First-principles data

## rock-salt aluminum arsenide [Fm-3m], +3% equibiaxial strain in (001)
GFN1-xTB (tight binding) results
volume: 17.4 Å³ per atom
experimental value: unstrained AlAs (F-43m): volume = 22.67 Å³/atom (diffraction)

## Ge2 Si1 Zr1 [R3m]
PBE results
volume: 25.5 Å³ per atom

## Mn1 P1 Zr1 [Pnma]
PBE results
volume: 14.6 Å³ per atom

## La4TeS3O4 [Cm], +0.5% biaxial strain in the (100) plane
PET-MAD-S 1.6 (machine-learned potential) results
volume: 20.5 Å³ per atom

## Sn2GeSi [R3m]
r2SCAN results
volume: 28.1 Å³ per atom

## rhombohedral germanium selenide [R3m], +2% equibiaxial strain in (0001)
PBEsol results
volume: 22.2 Å³ per atom
experimental value: unstrained GeSe (Pnma): volume = 22.91 Å³/atom (diffraction)

## InCuO [Aem2], -1% uniaxial strain along [100]
SevenNet-0 (machine-learned potential) results
volume: 17.2 Å³ per atom

## Pb3HfTi2O9 [P4mm]
PBE results
remark: doubtful: it relaxed to a cell whose proportions differ from the given one's by over 8%
volume: 14.0 Å³ per atom